Relaxed structures from a DFT study of Li on Bi's site in Bi2Te3 (R-3m)

They can include metastable forms and reference structures, such as a clean host or a free molecule. Learned potentials proposed many of the starting structures, and made any amorphous part.

A periodic cell (Bi19LiTe30, charge -1, net moment 1 μB), relaxed in DD-RSH-CAM:
50
Lattice="-10.9873 3.8061 0 -2.1975 6.3435 -10.4599 -2.1975 -8.8809 -10.4599" pbc="T T T"
Bi -13.177 -0.009 -18.87
Bi -8.748 0.055 -18.862
Te -10.991 -1.296 -17.144
Te -6.59 -1.278 -17.124
Te -13.169 2.505 -17.145
Te -13.186 -2.484 -14.267
Te -8.774 -2.484 -14.264
Te -4.372 -2.476 -14.275
Te -6.574 1.328 -14.294
Te -10.969 1.31 -14.237
Te -13.165 5.121 -14.238
Te -8.809 5.128 -14.243
Bi -11.002 -3.775 -12.53
Bi -6.573 -3.784 -12.51
Bi -13.154 0.028 -12.521
Bi -8.74 0.011 -12.501
Bi -4.402 0.015 -12.524
Bi -6.625 3.843 -12.523
Bi -13.232 7.649 -12.531
Bi -11.044 3.799 -12.445
Te -8.786 -5.048 -10.471
Te -6.564 -1.256 -10.483
Te -2.231 -1.25 -10.453
Te -10.979 -1.25 -10.483
Te -4.41 2.548 -10.452
Te -8.787 2.55 -10.456
Te -6.611 6.342 -10.476
Te -11.007 6.362 -10.469
Te -4.392 -4.987 -10.442
Bi -2.156 -6.295 -8.374
Bi -8.689 -2.558 -8.396
Bi -11.04 1.233 -8.381
Bi -2.274 1.207 -8.351
Bi -8.811 5.058 -8.408
Bi -4.388 5.079 -8.412
Li -4.366 -2.613 -8.345
Bi -6.55 1.218 -8.34
Te -6.519 -3.816 -6.759
Te -2.252 -3.825 -6.718
Te -4.417 -0.132 -6.701
Te -6.613 3.778 -6.66
Te -2.212 3.789 -6.669
Te -8.8 -0.049 -6.643
Te -11.031 3.746 -6.644
Te -2.222 -1.185 -3.816
Te -8.793 2.588 -3.814
Te -4.389 2.591 -3.818
Bi -6.615 1.284 -2.06
Bi -2.219 1.372 -2.021
Te -0.011 0.011 -0.021
